Simulation summary

Compound & Space group & Functional & V/N [Å³ per atom] & experimental value \\
\hline
Mg2Ir2Ga & I4/mmm & DFT-r2SCAN & 15.5 & - \\
rhombohedral TlNa7Cl8 & R-3m, rhombohedral & r2SCAN+rVV10 & 22.7 & - \\
NbZnGa2 & I4/mmm & revTPSS & 15.3 & - \\
monoclinic Ti3Sc2O9 & C2/c, monoclinic & DFT-r2SCAN & 10.9 & - \\
Al5Ge & Cmmm & DFT-r2SCAN & 16.2 & - \\
tetragonal AlMgNa2Ge2 & P-4m2, tetragonal & DFT-r2SCAN & 22.2 & - \\
tetragonal Cr16AuBi3Ag3NaO56 & I4, tetragonal & DFT-r2SCAN & 14.6 & - \\
hexagonal SnLiP & P6_3mc, hexagonal & r2SCAN+rVV10 & 22.1 & - \\
Ba2FeTaO6 & Fm-3m & DFT-HSE06 & 13.3 & - \\
ZnNi12O6(OH)10F4 & C2/m & r2SCAN+U & 8.6 & - \\
tetragonal PtNi & I4_1/amd, tetragonal & DFT-r2SCAN & 13.1 & - \\
monoclinic TaLi2KSi4O12 & C2, monoclinic & DFT-r2SCAN & 11.8 & - \\
monoclinic Bi6RhThO32N8 & Cm, monoclinic & r2SCAN+rVV10 & 12.8 & - \\
rhombohedral YTlTeSe & R3m, rhombohedral & DFT-r2SCAN & 32.0 & - \\
tetragonal FeNbO4 (iron(III) niobate) & I4_1md, tetragonal & DFT-HSE06 & 11.0 & FeNbO4 (P2/c): volume = 10.82 Å³/atom (diffraction) \\
rhombohedral GeSe & R3m & vdW-DF-cx & 22.3 & GeSe (Pnma): volume = 22.57 Å³/atom (diffraction) \\
Ag2ScInS4 & I-4 & r2SCAN+rVV10 & 24.1 & - \\
trigonal Th3Ga3CsTe3 & P-31m, trigonal & r2SCAN+rVV10 & 33.4 & - \\
tetragonal AgPd6Ca & P4/mmm, tetragonal & BEEF-vdW & 17.2 & - \\
Pd5AuSn2 & Immm & DFT-r2SCAN & 16.5 & - \\
orthorhombic Bi2Se3 & Pnma & optB88-vdW & 29.1 & volume = 28.11 Å³/atom (diffraction) \\
cristobalite-like boron phosphate & - & DFT-HSE06 & 10.7 & volume = 10.38 Å³/atom (diffraction) \\
monoclinic ZnHf4C3Te & P2_1/m, monoclinic & DFT-r2SCAN & 15.8 & - \\
zinc-blende BeS & F-43m & DFT-r2SCAN & 14.5 & - \\